DFT results

1. ideal β-cristobalite silica: PBE (remark: doubtful) hole mass (harmonic mean over directions) 1.555 m_e
2. ilmenite-type manganese metagermanate, pressurized to 20 GPa: PBEsol largest spin moment on one atom 4.318 μB [lab value: MnGeO3 (R-3): ordered moment 4.6 μB (for Mn, at 4.2 K, by neutron diffraction, on a powder)]
3. NaCrMo2O8 [C2/c]: PBE+U net moment 0.00 μB per atom
4. ScAsSe2Te, 2D form: HSE06 calculated smallest direct gap 1.951 eV
5. Sn2Si6C7Ge [P3m1, #156], (0001)-plane biaxial strain: +0.8%: LDA (remark: doubtful) energy relative to the unstrained cell 2.008 meV/atom
6. W2MoSi6 [C2/m, #12], (001)-plane biaxial strain: -4.5%: SCAN calculated band gap 0.00 eV
7. YZrTaV [Pmm2, #25], same cell size and shape as ScZrTaV: PBE density of states within about 0.2 eV of the Fermi level 1.050 states/eV per atom, mean Fermi velocity 3.202 10⁵ m/s
8. VSSe, 2D form, in-plane ε_xx = ε_yy = +1%: BLYP lowest optical phonon at the zone centre (negative if imaginary) 132.5 cm⁻¹
9. rock-salt tantalum carbide [Fm-3m, #225], pressurized to 7.5 GPa: PET-OMAD-S (machine-learned potential) volume 10.7 Å³ per atom [lab value: TaC (Fm-3m) at ambient pressure: volume 11.04 Å³/atom (diffraction)]
10. Sr2HfSnO6 [I4/m]: MACE-MPA-0+D3(BJ) (machine-learned potential) energy of formation -3.09 eV per atom
11. Bi3Se4, 2D form: WC work function 4.63 eV
12. LiC [P-6m2, #187]: PBE density of states within about 0.2 eV of the Fermi level 0.312 states/eV per atom
13. Fe3CoMnNi [P4mm, #99], same cell size and shape as Fe3CoPtNi: LDA net moment 1.70 μB per atom
14. rock-salt yttrium nitride, (001)-plane biaxial strain: -1.6%: PBEsol volume 13.9 Å³ per atom [lab value: unstrained YN (Fm-3m): volume 14.50 Å³/atom (diffraction)]
15. Hg2Zn2SeSTe2 [Pmm2]: PW91 volume 29.7 Å³ per atom
16. TiBiFe2O6 [R3, #146], (0001)-plane biaxial strain: +3%: PBEsol (remark: doubtful) energy relative to the unstrained cell 14.98 meV/atom
17. Hf5ZrN6 [P2/m], -1% uniaxial strain along [010]: r2SCAN volume 11.5 Å³ per atom
18. SnZnO2 [P4mm, #99]: optB88-vdW (remark: without LO-TO splitting) top optical phonon 513 cm⁻¹
19. CoAg3Cu2 [P4mm, #99]: PET-OMat-S (machine-learned potential) energy of formation 0.16 eV per atom
20. Co7Sn4 [P-6m2]: PET-OMat-S (machine-learned potential) volume 14.7 Å³ per atom
21. Ta3Ga2 [P4/mbm]: PBEsol energy of formation -0.30 eV per atom
22. Fe2SnSi [P-6m2, #187]: WC (remark: doubtful: it includes the strain energy of another functional's geometry) energy of formation -0.12 eV per atom
23. cadmium zirconate [R3c, #161], (10-10)-plane biaxial strain: +0.5%: AM05 volume 13.1 Å³ per atom
24. In3Al2P5 [R3m, #160]: PBE+D3(BJ) (remark: doubtful: it includes the strain energy of another functional's geometry) energy of formation -0.30 eV per atom